DFT results

| crystal | symmetry | case | method | remark | result | expt. |
|---|---|---|---|---|---|---|
| InGa$_2$As$_3$ | #119 | biaxially strained by +1.2% in the (001) plane | GGA-PBE | - | energy relative to the unstrained structure 1.835 meV per atom; average in-plane normal stress (+ tensile, − compressive) 1.008 GPa | - |
| GaB$_{12}$C$_2$ | #166 | -2.4% [0001] uniaxial strain | MACE-MPA-0 (machine-learned potential) | - | mean atomic volume 7.7 Å³ per atom | - |
| CuO | #131 | biaxially strained by +1.2% in the (001) plane | GGA-PBEsol | - | mean atomic volume 10.9 Å³ per atom | unstrained CuO (C2/c): volume = 10.13 Å³/atom (diffraction) |
| Ti$_2$SiPb | #187 | - | r2SCAN meta-GGA | - | D(E) averaged from about 0.2 eV below to about 0.2 eV above E$_F$ 0.515 states/eV per atom; average v$_F$ 3.169 10⁵ m/s | - |
| VTaO4 | P-4m2 | - | GGA-PBE | - | magnetic moment 0.33 μB per atom | - |
| WMoN$_2$ | #194 | biaxially strained by -1.5% in the (0001) plane | rSCAN | - | D(E) averaged from about 0.2 eV below to about 0.2 eV above E$_F$ 0.305 states/eV per atom | - |
| Fe2Si | P-3m1 | - | PET-OMat-S (machine-learned potential) | - | enthalpy of formation -0.38 eV/atom | Fe2Si (phase not stated): formation enthalpy = -77.9 kJ/mol, or -0.269 eV/atom |
| VSnS4 | Cmmm | at 0.5 GPa | MS2 | - | magnetic moment 0.18 μB per atom | - |
| Mo4FeS8 | F-43m | - | PET-OMat-S (machine-learned potential) | without LO-TO splitting | top zone-centre optical mode 430 cm⁻¹ | - |
| Sc5GaN6 | C2/m | - | revPBE | - | calculated minimum direct band gap 0.867 eV | - |
| Ti4InAlC2 | P-6m2 | - | PET-OMAD-S (machine-learned potential) | - | enthalpy of formation -0.76 eV/atom | - |
| CSi3O8 | C2 | - | LDA+U | - | mean atomic volume 10.4 Å³ per atom | - |
| TiTaVSi$_6$ | #3 | - | DFT-LDA | - | D(E) averaged from about 0.2 eV below to about 0.2 eV above E$_F$ 0.300 states/eV per atom | - |
| Cd$_3$Mg$_3$SSe$_5$ | #156 | - | GGA-PBE | - | unit-cell parameter a 4.290 Å; lattice parameter c 20.84 Å; ρ$_{calc}$ 4.183 g/cm³; ⟨d$_{NN}$⟩ 2.593 Å | - |
| Ta5NbN6 | P-6 | - | PET-OMAD-S (machine-learned potential) | without LO-TO splitting | top zone-centre optical mode 707 cm⁻¹ | - |
| ordered Ba$_{0.5}$Sr$_{0.5}$HfO$_3$ | Amm2 | - | GGA-PBEsol | - | enthalpy of formation -3.50 eV/atom | - |